DFT results

With r2SCAN, we obtain for zirconium trisulfide (P2<sub>1</sub>/m) a formation energy of -1.42 eV per atom. In the lab, ZrS3 (P21/m) shows a formation enthalpy of -619.8 kJ/mol (powder, assessed value from Chemical Thermodynamics of Zirconium).

Calculations on β-magnesium molybdate with PBE+U yield a lattice constant a of 10.414 Å, a lattice constant b of 9.421 Å, a lattice constant c of 7.102 Å and a cell angle β of 106.58 degrees.